Simulation summary

With r2SCAN, we obtain for an O atom (bonded to 2 In and 2 Zn; to 1 In and 3 Zn without the defect; 3.04 Å from the defect) at an O vacancy holding one H (charge +1; as H on metal; the missing O was bonded to 1 In and 2 Zn; nearest metals Zn at 2.0 Å, Zn at 2.2 Å, In at 2.5 Å, Zn at 3.0 Å and In at 3.1 Å) in amorphous InGaZnO_x (In/Ga/Zn molar ratio 2/1/3) (remark: such values missed their lab check; a learned potential made the glass) a nuclear quadrupole coupling constant C_Q of ¹⁷O of -1.65 MHz and an electric field gradient asymmetry parameter of 0.48.
With HSE06, we obtain for an aluminum-on-nitrogen antisite in AlN (Q = -1, S = 1/2, point group ~Cs) a total spin-up minus spin-down population of the Al atoms of 0.74 electrons and a total spin-up minus spin-down population of the N atoms of 0.26 electrons.
Calculations on *PFO → *PO + *F over Mo(110) with rev-vdW-DF2 (remark: not checked against measurements) yield a reaction energy for separately adsorbed reactants and products of -0.73 eV.
Calculations on ZnTe (F-43m) with r2SCAN + Boltzmann transport (3- and 4-phonon and isotope scattering) (remark: well above measurements, though those samples conduct poorly) yield a thermal conductivity (lattice part, 200 K) of 29.3 W/m-K, a thermal conductivity (lattice part, 300 K) of 18.1 W/m-K, a thermal conductivity (lattice part, 400 K) of 12.7 W/m-K and a thermal conductivity (lattice part, 600 K) of 7.59 W/m-K. As measured, it has a thermal conductivity of 18 W/(m K) (300 K).
Calculations on a Zn atom (bonded to 4 O; 2.29 Å from the defect) at interstitial H (charge +1; as a hydroxyl; nearest metals Zn at 2.3 Å, In at 2.6 Å, In at 2.7 Å, In at 2.7 Å and Zn at 3.0 Å) in amorphous InGaZnO_x (In/Ga/Zn molar ratio 5/1/3) with LAK on r2SCAN geometries (remark: such values missed their lab check; a learned potential made the glass; the sign means little, as η is near 1) yield a C_Q (e²qQ/h) of ⁶⁷Zn of 16.1 MHz.
With LAK with a full core hole on r2SCAN geometries, we obtain for an O atom (neighbours Ga at 1.85 Å (which has 4 O), Zn at 1.99 Å (4 O), In at 2.07 Å (5 O)) in low-density amorphous InGaZnO₄ (4.75 g/cm³) (defect-free, melt-quenched sample 4, broadened by 1 eV, energy scale aligned to the experimental peak of ZnO) (remark: such values missed their lab check; a learned potential made the glass) a rising-edge energy at 0.25 Mb in the O K-edge absorption spectrum of 531.57 eV, an O K-edge absorption centroid position in the 528–548 eV window of 538.59 eV, an O K-edge XANES peak energy (peak 1 of 3) of 533.2 eV, an energy position of oxygen K-edge XANES peak 2 of 3 of 535.6 eV and a position of the 3rd of 3 oxygen K-edge X-ray absorption peaks of 539.3 eV.
Calculations on Mo on Al's site in alpha-Al2O3 (R-3c) (neutral, 3 unpaired electrons, 1e20 defects/cm³) with PBEsol (partly with r2SCAN force constants) + T-matrix and Boltzmann transport (remark: the same calculation in r2SCAN missed its lab check; leaves out scattering by the defect's spin or reorientation) yield a phonon thermal conductivity normal to the c-axis at 300 K of 28.4 W/m-K and a lattice contribution to the thermal conductivity in the c direction at 300 K of 28.3 W/m-K.
With binary-encounter-Bethe (BEB) theory on Hartree-Fock orbitals with an ωB97M-V threshold, we obtain for gaseous P(OMe)3 (name: trimethoxyphosphine) (remark: not checked against measurements) a Maxwellian electron-impact ionization rate coefficient at Te = 2 eV of 2.7e-16 m³/s, a Maxwellian electron-impact ionization rate coefficient at Te = 3 eV of 2.2e-15 m³/s, a Maxwellian electron-impact ionization rate coefficient at Te = 5 eV of 1.5e-14 m³/s and a Maxwellian electron-impact ionization rate coefficient at Te = 10 eV of 8.9e-14 m³/s.
With ωB97M-V//ωB97X-D3(BJ), we obtain for NH₂ neutral loss (WCl₂(NH₂)⁻ → WCl₂⁻, gas phase) (remark: not checked against measurements; a ground state's spin is unsure) an energy of dissociation at 0 K of 3.16 eV.
With ωB97M-V//ωB97X-D3(BJ), we obtain for the gas-phase dissociation SH(OMe)⁺ → SH + OCH3⁺ (rearranged) (remark: not checked against measurements) an energy of dissociation at 0 K of 0.88 eV.
With rev-vdW-DF2, we obtain for solid Zn(hmds)2 (molecular crystal, space group P21/c, 4 formula units per primitive cell) (remark: this method missed its lab check on differences between like compounds) a ZPE correction to the sublimation energy of -3.6 kJ/mol.
With LAK on r2SCAN geometries, we obtain for an O atom (bonded to 1 Ga and 3 Zn; 2.85 Å from the defect) at an O vacancy holding two H (charge +2; as one H on metal and a hydroxyl; the missing O was bonded to 2 Ga and 1 Zn; nearest metals Ga at 1.4 Å, Zn at 1.9 Å, Ga at 2.3 Å, Zn at 3.6 Å and Zn at 3.6 Å) in amorphous Ga-Zn oxide (Ga:Zn = 1:5) (remark: such values missed their lab check; a learned potential made the glass; includes a lasting rearrangement of the glass) a nuclear quadrupole coupling constant C_Q of ¹⁷O of 3.51 MHz.